Calculations on Cs2Cd2SSe2 in C2/m (+2% biaxial strain in the (100) plane, other dimensions held) with RS-DDH yield a calculated smallest direct gap of 2.850 eV. Experiment gives unstrained CuAlSe2 (chalcopyrite, I-42d) a band gap of 2.7 eV (298 K). With N12-SX, we obtain for CuAlSe2 in P-4m2 (on the lattice of CuAlS2) a calculated smallest direct gap of 2.629 eV. With PBEsol, we obtain for Ca2HgF6 in Immm (+1.2% biaxial strain in the (001) plane) a calculated smallest direct gap of 3.077 eV. With N12, we obtain for PtS2Cl6 in P-1 a calculated smallest direct gap of 1.743 eV. With HSE06, we obtain for Al3P2Sb in I-4m2 (+1% biaxial strain in the (001) plane) a calculated smallest direct gap of 1.889 eV. With r²SCAN0, we obtain for Al3BP4 in P-4m2 a calculated smallest direct gap of 2.555 eV. With HSE06, we obtain for BSi2As in I-42d (on the lattice of BSi2P) a calculated smallest direct gap of 0.532 eV. With HSE06, we obtain for MgCd2Se2Te in Imm2 a calculated smallest direct gap of 1.943 eV. With PBEsol0, we obtain for CsTiO6I in P312 (-2% biaxial strain in the (0001) plane) a calculated smallest direct gap of 4.629 eV. Calculations on calcium trisulfide in Aea2 (-2.25% biaxial strain in the (001) plane, other dimensions held) with HSE06 yield a calculated smallest direct gap of 1.888 eV. Calculations on C3IN in P21/m (at 3 GPa) with r²SCAN0 yield a calculated smallest direct gap of 4.732 eV. Calculations on Ba2Mg2P2O in P6_3/mmc with PBEsol yield a calculated smallest direct gap of 1.332 eV. With DD-RSH-CAM, we obtain for BaMgAsH in P4/nmm a calculated smallest direct gap of 2.389 eV. With PBEsol+D3(BJ), we obtain for CaSbO2Cl in P2_1/m (+2% biaxial strain in the (001) plane, other dimensions held) a calculated smallest direct gap of 3.662 eV. With HSE06, we obtain for Mg2Cd2SeS3 in P1 a calculated smallest direct gap of 2.705 eV. Calculations on SbVO4 in I41/amd with DD-RSH-CAM yield a calculated smallest direct gap of 2.939 eV. Measurements on GaAl2N3 (alloy, P63mc) find a band gap of 4.87 eV (film, optical transmittance and reflectance). Calculations on GaAl2N3 in Imm2 (+2% biaxial strain in the (001) plane) with TASK yield a calculated smallest direct gap of 4.494 eV. Calculations on B4P3N in Imm2 (+2% biaxial strain in the (010) plane) with evGW@r²SCAN yield a calculated smallest direct gap of 1.474 eV. With B1WC, we obtain for B5Bi2As2Sb in R3m (+2% biaxial strain in the (0001) plane, other dimensions held) a calculated smallest direct gap of 1.002 eV. With LDA, we obtain for ScBiSbInO6 in R3 (at 2 GPa) a calculated smallest direct gap of 2.734 eV. With HSE06, we obtain for Sn2Pb3Se2Te3 in R3m a calculated smallest direct gap of 0.616 eV. Calculations on NaZrPO5 in C2/c with RS-DDH yield a calculated smallest direct gap of 7.243 eV. Calculations on CdZn5S4Se2 in P3m1 (+2.25% shear strain between [11-20] and [1-100]) with HSE06 yield a calculated smallest direct gap of 1.781 eV, an energy relative to the unstrained cell of 0.975 meV/atom and a shear stress of 0.635 GPa. As measured, CuInSe1.5S0.5 (alloy, I-42d) has a band gap of 1.1 eV (film, 295 K, optical transmission). With HSE06, we obtain for Cu2In2Se3S in C2 (at 4 GPa) a calculated smallest direct gap of 1.103 eV.